Formula; Space group; System; Theory; Remark; Result; experiment
BiMgK; P4/nmm, No. 129; -; DFT (r2SCAN); -; lowest zone-centre optic mode frequency (negative when imaginary) 57.69 cm^-1; -
TlKAs2F12; P-1; -; DFT (PBEsol); -; volume 15.2 Å³ per atom; -
PdBe5; F-43m, No. 216; biaxial ε_∥ = -0.5%, (110) plane; PET-OMat-S (machine-learned potential); -; volume 8.9 Å³ per atom; -
AlCuPt; P3m1, No. 156; P = 9 GPa; PET-OMat-S (machine-learned potential); -; volume 13.6 Å³ per atom; -
AlBNAs; Cm, No. 8; -; DFT (r2SCAN); -; DOS within ~0.2 eV of E_F 0.119 states/eV per atom; -
Mo3WO8; Pmm2, No. 25; -; rev-vdW-DF2; -; reciprocal of the direction-averaged inverse hole effective mass 0.497 m0; -
RbCuF3; Pm-3m; -; DFT (PBE); -; DOS within ~0.4 eV of E_F 0.332 states/eV per atom; -
AlGa2InO6; Cm, No. 8; -; MACE-MPA-0 (machine-learned potential); -; volume 11.6 Å³ per atom; -
Zn4Te3Se; Pm-3m, No. 221; -; SevenNet-l3i5 (machine-learned potential); -; heat of formation -0.23 eV atom⁻¹; -
anatase TiO2; I41/amd; +3% biaxial strain in the (001) plane, other dimensions held; DFT (LDA); -; theoretical direct gap E_g,dir 2.214 eV; unstrained TiO2 (anatase, I41/amd): smallest direct gap = 3.98 eV (experiment quoted from earlier work)
Al4ZrC4; P-3m1; -2% uniaxial strain along [1-100]; DFT (PBE); -; "a 3.307 Å; unit-cell parameter c 22.15 Å; density 3.861 g/cm^3; mean nearest-neighbor separation 2.037 Å; d_min(Al–first shell) 1.930 Å; distance from aluminum to the furthest atom in its first coordination sphere 2.218 Å"; unstrained Al4ZrC4 (P-3m1): a = 3.325, c = 21.972 Å (X-ray powder diffraction)
Ni3Pt2Fe3; Pmmm, No. 47; -; DFT (PBEsol); -; distance from platinum to the furthest atom in its first coordination sphere 2.580 Å; -
W2GeSi3; Amm2; -; PW91; doubtful; DOS within ~0.2 eV of E_F 0.127 states/eV per atom; -
GeBiSbTe4; C2/m; +1% biaxial strain in the (001) plane; PET-OMat-S (machine-learned potential); -; volume 31.5 Å³ per atom; -
ScAlO3; I4/mcm; -; PBE+rVV10L; -; theoretical direct gap E_g,dir 2.753 eV; -
PtNiCo2Ge2Si2; Pmm2, No. 25; -; DFT (PBEsol); -; net spin moment 0.06 μ_B/atom; -
SnGeO4; P2/c, No. 13; biaxial ε_∥ = -3.6%, (100) plane; DFT (r2SCAN); without LO-TO splitting; top zone-centre optical mode 826 cm^-1; -
ZrGeSi4N8; Pm; -; DFT (PBEsol); -; heat of formation -0.99 eV atom⁻¹; -
Sc3AlO6; Cm, No. 8; -; DFT (PBE); -; "density 3.704 g/cm^3; mean nearest-neighbor separation 1.979 Å; a 11.43 Å; b lattice parameter 3.108 Å; unit-cell parameter c 6.761 Å; lattice parameter β (conventional cell) 105.8 deg"; -
PbSnS4; P3m1, No. 156; -; r2SCAN+D3(BJ); doubtful; reciprocal of the direction-averaged inverse hole effective mass 1.724 m0; -
Cu3CoW2Ti2; I4mm, No. 107; -; EAM (force field); doubtful: it relaxed to a cell whose proportions differ from the given one's by over 8%; "Hill-averaged shear modulus G_H 63.39 GPa; E_VRH 168.1 GPa; C11 281.9 GPa; C12 80.45 GPa; C13 137.0 GPa; C33 186.1 GPa"; -
GaIn2As3; P3m1, No. 156; -; DFT (PBEsol); -; "a 4.205 Å; unit-cell parameter c 10.33 Å; density 5.503 g/cm^3; mean nearest-neighbor separation 2.542 Å; d_min(In–first shell) 2.602 Å; distance from indium to the furthest atom in its first coordination sphere 2.637 Å"; -
SnSi7C8; R3m, No. 160; uniaxially strained by -1.5% along [0001], zero transverse strain; DFT (PBE); doubtful: the gap is so narrow that the bands may be inverted; reciprocal of the direction-averaged inverse hole effective mass 0.631 m0; -
MnAg2Sn; Fm-3m; -; DFT (PBEsol); -; lowest zone-centre optic mode frequency (negative when imaginary) 103.4 cm^-1; -